Calculated properties

We ran PBEsol on Zn2InAs (P63/mmc) (at 2 GPa) and found that its electronic DOS in a window of about ±0.2 eV centered on the Fermi energy is 0.387 states/eV per atom.
As measured, unstrained BiTe (Fm-3m) has a volume of 33.85 Å³/atom (diffraction). We ran GFN1-xTB (tight binding) on BiTe (Fm-3m) (+1% biaxial strain in the (110) plane) and found that its mean atomic volume is 30.7 Å^3/atom.
In the lab, SiC (F-43m) shows a smallest direct gap of 6.0 eV (3C, 298 K). When 3C-silicon carbide (F4̄3m) is calculated with RPBE, the theoretical lowest direct bandgap is 4.522 eV.
Measurements on CaF2 (Fm-3m) find a volume of 13.50 Å³/atom (100 K, diffraction). We ran PBEsol on calcium fluoride (Fm3̄m) and found that its mean atomic volume is 13.3 Å^3/atom.
We ran PBEsol on an isolated sheet of ZrSn₂S₆ (+0.5% biaxial strain in its plane) and found that its ionization energy is 6.69 eV.
We ran PBEsol on BAlNAs (Pmc2₁) and found that its crystallographic density Dx is 4.248 g/cm^3, its mean nearest-neighbour (NN) spacing is 1.802 Å, its unit cell dimension a is 3.329 Å, its cell length b is 5.889 Å, its lattice constant c is 5.053 Å and its ⟨d⟩ from the As site to its 2 NNs is 2.140 Å.
We ran PET-OMat-S (machine-learned potential) on Co₃Ni₂Si₁₀ (C2/m) and found that its mean atomic volume is 12.9 Å^3/atom.
Experiment gives Ta2O5 (Amm2) at ambient pressure a band gap of 4.0 eV (powder, diffuse reflectance). We ran PBEsol on tantalum pentoxide (I4/mmm) (at 5 GPa) and found that its theoretical lowest direct bandgap is 1.666 eV.
We ran HSE06@PBE on ordered AlSe₀.₅S₀.₅ (P6̄m2) and found that its theoretical lowest direct bandgap is 3.079 eV.
When rocksalt niobium nitride is calculated with PBE (remark: without LO-TO splitting), the highest-frequency Γ mode without LO–TO splitting is 371 1/cm.
When Ca3TiCAs2 (P-6m2) is calculated with MACE-MPA-0 (machine-learned potential), the mean atomic volume is 22.9 Å^3/atom.
When tin disulfide (Pa3̄) is calculated with PBE, the mean atomic volume is 21.8 Å^3/atom.
When ordered Sn₀.₁Si₀.₄Ge₀.₅ (I4̄m2) (-1.2% biaxial strain in the (001) plane) is calculated with PBE, the strain perpendicular to the (001) plane is 0.866 %.
We ran PBE on TaSiC₂ (P3m1) (+4.5% biaxial strain in the (0001) plane, other dimensions held) and found that its electronic DOS in a window of about ±0.2 eV centered on the Fermi energy is 0.493 states/eV per atom, its average electron speed at the Fermi level is 3.337 10⁵ m/s, its strain energy Es is 64.73 meV atom⁻¹ and its half-trace of the in-plane stress tensor (compression negative) is 17.33 GPa.
We ran PBE+D3(BJ) on HfMoS₄ (P2/m) and found that its crystallographic density Dx is 5.963 g/cm^3, its mean nearest-neighbour (NN) spacing is 2.450 Å, its unit cell dimension a is 5.690 Å, its cell length b is 3.365 Å, its lattice constant c is 5.857 Å and its β (conventional cell) is 90.33 °.
We ran LDA on ordered Ge₁.₅Si₁.₅N₄ (Pm) (remark: doubtful: it includes the strain energy of another functional's geometry) and found that its ΔHf is -0.84 eV atom⁻¹.
We ran PBEsol on PbTi2SnO6 (Fm-3m) and found that its frequency of the lowest Γ-point optical mode (negative values denote imaginary frequencies) is -169.1 1/cm.
We ran SevenNet-0 (machine-learned potential) on Ba₂ZrRuO₆ (Fm3̄m) (-3% biaxial strain in the (001) plane) and found that its strain energy Es is 24.81 meV atom⁻¹ and its half-trace of the in-plane stress tensor (compression negative) is -9.906 GPa.
When delta1-molybdenum mononitride (+1% uniaxial strain along [1-100]) is calculated with PBEsol (remark: without LO-TO splitting), the highest-frequency Γ mode without LO–TO splitting is 503 1/cm.
We ran PET-MAD-S 1.6 (machine-learned potential) on KZnLaH₆ (P3m1) (+4.5% shear strain between [0001] and [1-100]) and found that its strain energy Es is 3.291 meV atom⁻¹ and its σ_shear is 2.012 GPa.
We ran PBE+D3(BJ) on In4PAsSb2 (Cm) (remark: doubtful) and found that its electronic DOS in a window of about ±0.2 eV centered on the Fermi energy is 0.034 states/eV per atom.
We ran PBE0@PBE on PbZnS₂ (P6̄m2) and found that its theoretical lowest direct bandgap is 2.544 eV.
We ran PBEsol on BaSrHfZrO6 (Pmmm) (+0.5% uniaxial strain along [001]) and found that its mean atomic volume is 14.3 Å^3/atom.
When FeRhGe (P6̄2m) (+4.5% shear strain between [11-20] and [1-100]) is calculated with LAK, the electronic DOS in a window of about ±0.2 eV centered on the Fermi energy is 0.484 states/eV per atom, the spin polarisation near the Fermi level is -64.15 % and the largest atomic spin magnetic moment is 3.152 μB.
We ran vdW-DF2 on ordered Hf₀.₅Zr₀.₅O₂ (Pmmn) (+6.75% shear strain between [100] and [001]) (remark: doubtful) and found that its harmonic mean of the directional hole effective masses is 1.583 mₑ.
Experiment gives unstrained BaTiO3 (tetragonal, P4mm) a smallest direct gap of 3.05 eV (single crystal, 298 K, from k^2 extrapolation, optical absorption edge). We ran PBE on tetragonal barium titanate (-3% uniaxial strain along [001]) and found that its theoretical lowest direct bandgap is 2.209 eV.
When AuFeOS (R3m) (+2.4% biaxial strain in the (0001) plane) is calculated with rev-vdW-DF2, the unit cell dimension a is 2.933 Å, the lattice constant c is 24.27 Å, the crystallographic density Dx is 8.288 g/cm^3, the mean nearest-neighbour (NN) spacing is 2.264 Å, the min. Fe–1NN distance is 1.942 Å and the d_max from Fe to its first coordination shell is 1.942 Å.
We ran PBE on AgAl (Pmmn) (+2.4% biaxial strain in the (010) plane) and found that its density of states at the Fermi level is 0.247 states/eV per atom, its strain energy Es is 4.522 meV atom⁻¹ and its half-trace of the in-plane stress tensor (compression negative) is 1.623 GPa.
We ran optB88-vdW on ordered Al₀.₂₅Ga₀.₇₅P₀.₇₅As₀.₂₅ (Cm) and found that its theoretical band gap Eg is 1.25 eV.
When an isolated sheet of zirconium diselenide (-2.4% uniaxial strain along a shortest lattice vector) is calculated with GFN1-xTB (tight binding), the strain energy Es is 3.669 meV atom⁻¹ and the in-plane uniaxial stress (+ tensile, − compressive) is -1.131 N/m.
When IrCu3N (Pm-3m) is calculated with PBE, the mean atomic volume is 11.7 Å^3/atom.
We ran PBEsol on GeSi₂O₆ (C2) (+2.4% biaxial strain in the (001) plane, other dimensions held) and found that its strain energy Es is 3.527 meV atom⁻¹ and its half-trace of the in-plane stress tensor (compression negative) is 1.756 GPa.